First-principles data

GFN1-xTB (tight binding) predicts that GeSi2 [Cm, #8] (+1.5% strain applied along the [001] axis) has a V/N of 22.9 A^3/atom.
GGA-PBE predicts that HfZr3O8 [P-42m] has a V/N of 11.5 A^3/atom.
r2SCAN+D3(BJ) predicts that B2 MgAu [Pm-3m] (at 5 GPa) has a V/N of 16.4 A^3/atom. Experimentally, MgAu (Pm-3m) at ambient pressure has a volume of 17.31 Å³/atom (diffraction).
PET-MAD-S 1.6 (machine-learned potential) predicts that tetragonal PTO [P4mm, #99] (+1% strain applied along the [001] axis) has a V/N of 13.1 A^3/atom. Experimentally, unstrained PbTiO3 (P4mm) has a volume of 12.66 Å³/atom (90 K, diffraction).